DFT results

With PBEsol, we obtain for Mg2SiGeP3Bi in P1 a v_L (polycrystal) of 4.752 km s⁻¹, a polycrystalline transverse sound velocity of 2.463 km s⁻¹ and a Debye temperature from elastic wave velocities of 286.0 K.
Calculations on In2SiGeO6 in P31m with HSE06 yield a v_L (polycrystal) of 6.206 km s⁻¹, a polycrystalline transverse sound velocity of 3.272 km s⁻¹ and a Debye temperature from elastic wave velocities of 451.3 K.
With PBEsol, we obtain for Hf3Nb3Au2 in R32 a v_L (polycrystal) of 4.551 km s⁻¹, a polycrystalline transverse sound velocity of 2.476 km s⁻¹ and a Debye temperature from elastic wave velocities of 311.4 K.
With PBEsol, we obtain for MgZn3S2SeTe in Pm a v_L (polycrystal) of 4.528 km s⁻¹, a polycrystalline transverse sound velocity of 2.300 km s⁻¹ and a Debye temperature from elastic wave velocities of 270.3 K.
Calculations on TaPt3 in Pm-3m with SevenNet-l3i5 (machine-learned potential) yield a v_L (polycrystal) of 4.208 km s⁻¹, a polycrystalline transverse sound velocity of 1.697 km s⁻¹ and a Debye temperature from elastic wave velocities of 226.9 K.
Calculations on Ga2Al2P3Sb in Cm with PBEsol yield a v_L (polycrystal) of 5.869 km s⁻¹, a polycrystalline transverse sound velocity of 3.340 km s⁻¹ and a Debye temperature from elastic wave velocities of 393.3 K.
With PET-OMAD-S (machine-learned potential), we obtain for Ga5Al3Sb2As6 in Amm2 a v_L (polycrystal) of 4.709 km s⁻¹, a polycrystalline transverse sound velocity of 2.688 km s⁻¹ and a Debye temperature from elastic wave velocities of 307.6 K.
With PBEsol, we obtain for Al3Ga2P3Se3 in Pmm2 a v_L (polycrystal) of 5.118 km s⁻¹, a polycrystalline transverse sound velocity of 2.890 km s⁻¹ and a Debye temperature from elastic wave velocities of 340.7 K.
Calculations on LiNbPtHg in F-43m with PET-OMat-S (machine-learned potential) yield a v_L (polycrystal) of 3.989 km s⁻¹, a polycrystalline transverse sound velocity of 1.864 km s⁻¹ and a Debye temperature from elastic wave velocities of 245.5 K.
With HSE06, we obtain for MgZr3O in Pm-3m a v_L (polycrystal) of 5.139 km s⁻¹, a polycrystalline transverse sound velocity of 1.846 km s⁻¹ and a Debye temperature from elastic wave velocities of 237.8 K.
With PET-OMAD-S (machine-learned potential), we obtain for Hf3In in Pm-3n a v_L (polycrystal) of 3.491 km s⁻¹, a polycrystalline transverse sound velocity of 1.734 km s⁻¹ and a Debye temperature from elastic wave velocities of 209.6 K.
With PET-OMAD-S (machine-learned potential), we obtain for ZrSeTe in F-43m a v_L (polycrystal) of 3.165 km s⁻¹, a polycrystalline transverse sound velocity of 1.802 km s⁻¹ and a Debye temperature from elastic wave velocities of 197.5 K.
With PBEsol, we obtain for BeMgCd2TeSe3 in Cm a v_L (polycrystal) of 3.953 km s⁻¹, a polycrystalline transverse sound velocity of 1.969 km s⁻¹ and a Debye temperature from elastic wave velocities of 222.5 K.
With r2SCAN, we obtain for Sr2CaIn3Bi6 in C2/m a v_L (polycrystal) of 2.652 km s⁻¹, a polycrystalline transverse sound velocity of 1.328 km s⁻¹ and a Debye temperature from elastic wave velocities of 141.6 K.
With PBEsol, we obtain for Zr2Co in I4/mmm a v_L (polycrystal) of 4.972 km s⁻¹, a polycrystalline transverse sound velocity of 2.399 km s⁻¹ and a Debye temperature from elastic wave velocities of 308.7 K. When Zr2Co (I4/mcm) is measured, the Debye temperature is 260 K (polycrystal, calorimetric, T^3 term of low-temperature specific heat at 9 T). When Zr2Co (tetragonal CuAl2-type, I4/mcm) is measured, the transverse speed of sound is 1.736 km/s (300 K, ultrasonic sound velocity).
Calculations on LiTaPtCd in F-43m with PET-OMat-S (machine-learned potential) yield a v_L (polycrystal) of 4.213 km s⁻¹, a polycrystalline transverse sound velocity of 2.154 km s⁻¹ and a Debye temperature from elastic wave velocities of 284.0 K.
With PET-OMAD-S+D3(BJ) (machine-learned potential), we obtain for ZrRhAs in F-43m a v_L (polycrystal) of 5.654 km s⁻¹, a polycrystalline transverse sound velocity of 2.779 km s⁻¹ and a Debye temperature from elastic wave velocities of 355.7 K.
With PET-OMAD-S (machine-learned potential), we obtain for TiFeTe in F-43m a v_L (polycrystal) of 5.965 km s⁻¹, a polycrystalline transverse sound velocity of 2.732 km s⁻¹ and a Debye temperature from elastic wave velocities of 360.1 K.
With PBEsol, we obtain for Al6SbAsTe4 in C2/m a v_L (polycrystal) of 4.549 km s⁻¹, a polycrystalline transverse sound velocity of 2.476 km s⁻¹ and a Debye temperature from elastic wave velocities of 289.6 K.
Calculations on Ca2PdAu in Fm-3m with PET-OMAD-S (machine-learned potential) yield a v_L (polycrystal) of 3.503 km s⁻¹, a polycrystalline transverse sound velocity of 1.810 km s⁻¹ and a Debye temperature from elastic wave velocities of 216.0 K.
With PBEsol, we obtain for Ta2NbWAg2 in Cmmm a v_L (polycrystal) of 4.229 km s⁻¹, a polycrystalline transverse sound velocity of 1.829 km s⁻¹ and a Debye temperature from elastic wave velocities of 238.5 K.
Calculations on CsPbBr2Cl in Cmc21 with PBEsol yield a v_L (polycrystal) of 2.295 km s⁻¹, a polycrystalline transverse sound velocity of 1.181 km s⁻¹ and a Debye temperature from elastic wave velocities of 119.7 K.
Calculations on Sn7C in P-43m with PET-OMAD-S (machine-learned potential) yield a v_L (polycrystal) of 3.571 km s⁻¹, a polycrystalline transverse sound velocity of 1.733 km s⁻¹ and a Debye temperature from elastic wave velocities of 188.6 K.
Calculations on LaNi4In in F-43m with MACE-MPA-0 (machine-learned potential) yield a v_L (polycrystal) of 4.566 km s⁻¹, a polycrystalline transverse sound velocity of 2.292 km s⁻¹ and a Debye temperature from elastic wave velocities of 306.4 K.
With PET-OMat-S+D3(BJ) (machine-learned potential), we obtain for Sr6GeO8 in Fm-3m a v_L (polycrystal) of 5.908 km s⁻¹, a polycrystalline transverse sound velocity of 3.430 km s⁻¹ and a Debye temperature from elastic wave velocities of 441.9 K.
Calculations on TaWCr2 in Fm-3m with PET-OMAD-S (machine-learned potential) yield a v_L (polycrystal) of 5.110 km s⁻¹, a polycrystalline transverse sound velocity of 2.554 km s⁻¹ and a Debye temperature from elastic wave velocities of 355.2 K.
With LDA, we obtain for Cd2TeSe in P-4m2 a v_L (polycrystal) of 3.479 km s⁻¹, a polycrystalline transverse sound velocity of 1.605 km s⁻¹ and a Debye temperature from elastic wave velocities of 173.0 K.
With HSE06, we obtain for SrAgAuAl3 in P63/mmc a v_L (polycrystal) of 4.669 km s⁻¹, a polycrystalline transverse sound velocity of 2.711 km s⁻¹ and a Debye temperature from elastic wave velocities of 329.2 K.
With PBEsol, we obtain for Nb3WNi2Al6 in R3m a v_L (polycrystal) of 6.897 km s⁻¹, a polycrystalline transverse sound velocity of 4.130 km s⁻¹ and a Debye temperature from elastic wave velocities of 560.0 K.
Calculations on HfNb2O7 in Pa-3 with PET-OMAD-S+D3(BJ) (machine-learned potential) yield a v_L (polycrystal) of 4.291 km s⁻¹, a polycrystalline transverse sound velocity of 2.351 km s⁻¹ and a Debye temperature from elastic wave velocities of 292.6 K.
With PBEsol, we obtain for Li2Tl2STeSe2 in P1 a v_L (polycrystal) of 2.845 km s⁻¹, a polycrystalline transverse sound velocity of 1.449 km s⁻¹ and a Debye temperature from elastic wave velocities of 160.7 K.
With PET-MAD-S 1.6 (machine-learned potential), we obtain for Ta3InB in Pm-3m a v_L (polycrystal) of 4.454 km s⁻¹, a polycrystalline transverse sound velocity of 2.051 km s⁻¹ and a Debye temperature from elastic wave velocities of 269.5 K.